First-principles data

WO2Br2 in Cc was studied in HSE06 hybrid DFT, where its calculated smallest valence-to-conduction band separation at the same k-point equals 2.01 eV.
Within HSE06 hybrid DFT, LiAuNb2O6 in R3 is found to have a calculated smallest valence-to-conduction band separation at the same k-point of 2.94 eV and a calculated band gap with SOC of 2.61 eV.
Ba2Mg(BO3)2 in R-3m was studied in HSE06 hybrid DFT, where its calculated smallest valence-to-conduction band separation at the same k-point equals 6.61 eV.
Within HSE06 hybrid DFT, PbSn2Se3 in Cmc21 is found to have a calculated smallest valence-to-conduction band separation at the same k-point of 0.85 eV.
LiAuS in Fddd was studied in HSE06 hybrid DFT, where its calculated smallest valence-to-conduction band separation at the same k-point equals 2.12 eV.
Experiment gives Ag2ZnGeS4 (tetragonal, I-42m) a band gap of 2.5 eV. Ag2ZnGeS4 in Pmn21 was studied in HSE06 hybrid DFT, where its calculated smallest valence-to-conduction band separation at the same k-point equals 1.93 eV.
Within HSE06 hybrid DFT, TlBiO2 in P2 is found to have a calculated smallest valence-to-conduction band separation at the same k-point of 1.62 eV, a ρ_calc of 8.08 g/cm^3 and an E_hull (compound itself excluded from the hull) of 35 meV atom⁻¹.
Within HSE06 hybrid DFT, KZnScS3 in Cmcm is found to have a calculated smallest valence-to-conduction band separation at the same k-point of 3.25 eV.
Experiment gives BiNbO4 (Pnna) a band gap of 3.08 eV (powder, diffuse reflectance). Experiment gives BiNbO4 (P-1) a band gap of 3.36 eV (powder, diffuse reflectance). Experiment gives BiNbO4 (phase not stated) a density of 7.297 g/cm³ (from XRD lattice parameters). bismutocolumbite (BiNbO4) was studied in HSE06 hybrid DFT, where its calculated smallest valence-to-conduction band separation at the same k-point equals 4.53 eV, its calculated band gap with SOC equals 4.16 eV, its ρ_calc equals 7.24 g/cm^3 and its E_hull (compound itself excluded from the hull) equals -36 meV atom⁻¹.
TlAg2RhF6 in R-3 was studied in r2SCAN meta-GGA, where its calculated smallest valence-to-conduction band separation at the same k-point equals 2.17 eV.
LaBi(BO3)2 in P1 was studied in HSE06 hybrid DFT, where its calculated smallest valence-to-conduction band separation at the same k-point equals 5.21 eV.
Within HSE06 hybrid DFT, Rb3IF2 in P-3m1 is found to have a calculated smallest valence-to-conduction band separation at the same k-point of 3.98 eV.